First-principles data

## In2SeS [R3m]
r2SCAN+D3(BJ) results
remark: doubtful: it includes the strain energy of another functional's geometry
formation energy: -0.71 eV/atom

## BeZnSeTe [P3m1, trigonal], -1.5% biaxial strain in the (0001) plane
GGA-PBEsol results
lattice constant a: 3.897 Å
lattice constant c: 6.628 Å
density: 5.351 g/cm³
mean distance to the nearest neighbour: 2.380 Å
shortest distance from Te to its first shell of neighbours: 2.429 Å
longest distance from Te to its first shell of neighbours: 2.526 Å

## HfZrSnS$_6$ [P3m1, trigonal], -2% biaxial strain in the (0001) plane
PBE+D3(BJ) results
volume: 21.2 Å³/atom

## ScVMo$_2$ [P2/m, monoclinic], +1.5% biaxial strain in the (010) plane
GGA-PBEsol results
remark: without LO-TO splitting
highest zone-center phonon frequency: 292 cm-1

## GeSi$_3$C [Cm, monoclinic]
GGA-PBE results
density of states within about 0.2 eV of the Fermi level: 0.044 states/eV per atom

## TaVS5 [Pmm2], at 3 GPa
GGA-PBE results
remark: doubtful
volume: 20.8 Å³/atom

## ordered PbSe$_{0.5}$Te$_{0.5}$ [P4/mmm, tetragonal], P2/m order with 67% unlike pairs
LDA results
remark: doubtful: it includes the strain energy of another functional's geometry
energy relative to the R-3m order: 29.87 meV/atom

## Co2NiAl [Pmmm]
LDA results
density of states within about 0.2 eV of the Fermi level: 1.296 states/eV per atom
mean Fermi velocity: 1.988 10⁵ m/s
spin polarisation near the Fermi level: -60.63 %
largest spin moment on one atom: 0.947 μB

## VNbO$_4$ [Cmmm, orthorhombic], +3% biaxial strain in the (010) plane
vdW-DF-cx results
net magnetic moment: 0.32 μB/atom

## CaLaCoO$_4$ [P2$_1$2$_1$2$_1$, orthorhombic]
PBE+U results
net magnetic moment: 0.29 μB/atom

## MnGeO4 [Cmmm]
mBJ results
remark: not the ground state
mean electron effective mass: 0.74 m_e

## orthorhombic YBa$_2$Cu$_3$O$_7$, -1% uniaxial strain along [100]
GGA-PBEsol results
volume: 13.0 Å³/atom
measured: unstrained YBa2Cu3O7 (Pmmm): volume 13.24 Å³/atom (diffraction)

## Zn$_2$NBr, free-standing 2D crystal, -2% biaxial strain in its plane
LDA results
remark: doubtful
electron affinity: 2.93 eV

## Mo$_6$AlGe [Pm$\bar{3}$, cubic]
LDA results
density of states within about 0.2 eV of the Fermi level: 0.499 states/eV per atom

## ZrSiO$_4$ [Cmmm, orthorhombic]
GGA-PBEsol results
elastic Debye temperature: 774.0 K
measured: ZrSiO4 (zircon, I41/amd): Debye temperature 725 K (from elastic constants set iii)

## Fe3Se4 [C2/m], no spin
GGA-PBEsol results
mean distance to the nearest neighbour: 2.346 Å